Calculated properties

rhombohedral HfNb2O10Zr2 (R-3m, rhombohedral), (0001) plane strained biaxially by +2% / PBEsol (remark: doubtful) / DOS within ~0.4 eV of EF: 0.513 states/eV per atom
trigonal S3Se5Ta2W2 (P3m1, trigonal) / r²SCAN+rVV10 (remark: doubtful: it includes the strain energy of another functional's geometry) / E_f: -0.87 eV atom⁻¹
cubic Fe3NTi (Pm-3m, cubic) / PBEsol / total magnetic moment per atom: 0.26 μB per atom
monoclinic B4K2MnO9 (C2, monoclinic) / r²SCAN / total magnetic moment per atom: 0.19 μB per atom
beta-lead(II) oxide, +4.5% shear, axes [001] and [100] / PBE+D3(BJ) / CBM effective mass: 0.31 m₀
Mo3TlTe3 (P63/m), -1.5% biaxial strain in the (10-10) plane / SevenNet-l3i5 (machine-learned potential) / average volume per atom: 26.8 Å^3/atom; vs observed: unstrained Mo3TlTe3 (P63/m): volume 25.20 Å³/atom (diffraction)
ZrTaMo2Si4 (Pmm2) / r²SCAN / density: 7.570 g/cm^3 / average nearest-neighbor distance: 2.540 Å / unit-cell parameter a: 3.544 Å / cell parameter along the b axis: 7.219 Å / c-axis lattice parameter: 4.943 Å / average Ta-site bond length (4 nearest neighbors): 2.596 Å
HfZr2TiO8 (Cmm2), -3% biaxial strain in the (001) plane / HSE06 / calculated minimum vertical band gap: 4.409 eV